DFT results

## WTe2 (Pmn21)
revTPSS results
cell length a: 3.439 Å
unit-cell parameter b: 6.254 Å
lattice parameter c: 14.706 Å
observed: a = 3.496, b = 6.282, c = 14.073 Å (orthorhombic Td, earlier experimental lattice parameter, on the paper's own axes)